Within revPBE, a sheet of VSSe (on the lattice of MoSSe) is found to have a largest spin moment on one atom of 0.839 μB. NbFeO2F2 [Imma] was studied in DFT (r2SCAN), where its largest spin moment on one atom equals 3.620 μB. iron thiophosphate (FePS3) [C2/m] was studied in DFT (PBE) (remark: not the ground state), where its largest spin moment on one atom equals 3.087 μB. In the lab, FePS3 (C2/m) shows an ordered moment of 4.52 μB (monoclinic layered, single crystal, for Fe, 2 K, single-crystal neutron diffraction). Within DFT (r2SCAN), VAgBa3O6 [R-3c] is found to have a largest spin moment on one atom of 0.000 μB. CrNb2B2 [P4/mbm] was studied in DFT (PBE), where its largest spin moment on one atom equals 0.000 μB. NbHf2TiO8 [Cmmm] was studied in WC, where its largest spin moment on one atom equals 0.461 μB. Within DFT (r2SCAN), V4CaO9 [P4/n] is found to have a largest spin moment on one atom of 1.050 μB. Mg2Cr2Zr2O9 [P-3c1] was studied in PBE+U, where its largest spin moment on one atom equals 2.920 μB. ZnMnS2 [Cm] (biaxial ε∥ = +2%, (010) plane) was studied in DFT (r2SCAN), where its largest spin moment on one atom equals 4.150 μB. Within rSCAN, VTi2HfO8 [Cmm2] is found to have a largest spin moment on one atom of 0.978 μB. Ru2SnPb3O9 [P4/mmm] was studied in DFT (PBE), where its largest spin moment on one atom equals 1.239 μB. Fe2Rb2O3F2 [C2/m] was studied in DFT (r2SCAN), where its largest spin moment on one atom equals 3.930 μB. Mn2Zr Laves phase was studied in DFT (PBEsol) (remark: doubtful), where its largest spin moment on one atom equals 0.864 μB. Ru2LaNaO6 [P4/mmm] was studied in DFT (r2SCAN) (remark: doubtful), where its largest spin moment on one atom equals 1.400 μB. Within hybrid DFT (HSE06), TiTaO4 [Cmmm] is found to have a largest spin moment on one atom of 0.516 μB. FeNaCs2F6 [Fm-3m] was studied in DFT (r2SCAN), where its largest spin moment on one atom equals 4.257 μB. Within hybrid DFT (HSE06), Mn3Nb3Li4Te2O16 [Cm] (remark: not the ground state) is found to have a largest spin moment on one atom of 4.160 μB. NiO [R-3m] (+3% uniaxial strain along [11-20]) was studied in mBJ, where its largest spin moment on one atom equals 1.719 μB. In experiments on unstrained NiO (rhombohedral, R-3m), the ordered moment is 2 μB (for Ni, neutron diffraction). K2MnF4 [I4/mmm] (-1.5% uniaxial strain along [110]) was studied in PBEsol+U, where its largest spin moment on one atom equals 4.623 μB. In the lab, unstrained K2MnF4 (tetragonal, I4/mmm) shows an ordered moment of 4.5 μB (for Mn, neutron diffraction). Within rev-vdW-DF2, NbFeSn2O6 [Pmm2] (uniaxial strain ∥ [010]: +0.8%) is found to have a largest spin moment on one atom of 3.881 μB, an energy relative to the unstrained cell of 0.281 meV/atom and a uniaxial stress, positive in tension of 0.841 GPa. ZrFe4Al8 [I4/mmm] (spins alternating (101) planes) was studied in DFT (PBEsol), where its largest spin moment on one atom equals 0.000 μB and its energy relative to the ferromagnetic start equals 165.5 meV per Fe atom. Within DFT (r2SCAN), Fe3Rb2CsF9 [P6_3/mmc] is found to have a largest spin moment on one atom of 3.680 μB. Al5Cu3Co [P2/m] (at 4 GPa) was studied in PW91 (remark: doubtful), where its largest spin moment on one atom equals 0.217 μB. Within PBE+U, Ag2PtV3O8 [Cmc21] is found to have a largest spin moment on one atom of 1.880 μB. NiMgO2 [R-3m] (biaxial ε∥ = +1.2%, (0001) plane) was studied in PW91, where its largest spin moment on one atom equals 1.546 μB. A two-dimensional (2D) nanosheet of Mn2AsPS6 was studied in DFT-LDA, where its largest spin moment on one atom equals 3.556 μB. Within DFT (r2SCAN), MoV6Ba4O16 [Fmm2] is found to have a largest spin moment on one atom of 1.730 μB. Within PBE+U, GeMnFe3O7 [P6_3] is found to have a largest spin moment on one atom of 3.730 μB. NiBSi9C9 [P3m1] was studied in DFT (PBE), where its largest spin moment on one atom equals 0.140 μB. NiAu [P4/mmm] (spins alternating (001) planes) was studied in DFT (PBEsol), where its largest spin moment on one atom equals 0.213 μB. Ba3Nb2CrO9 [P-3m1] was studied in DFT (r2SCAN), where its largest spin moment on one atom equals 2.650 μB. Within rev-vdW-DF2, CrSBr [Pmmn] (-1.6% uniaxial strain along [001]) is found to have a largest spin moment on one atom of 2.885 μB, an energy relative to the unstrained cell of 0.528 meV/atom and a uniaxial stress, positive in tension of -0.365 GPa. Experiment gives unstrained CrSBr (orthorhombic FeOCl-type, Pmmn) an ordered moment of 3.09 μB (for Cr, 1.8 K, neutron powder diffraction).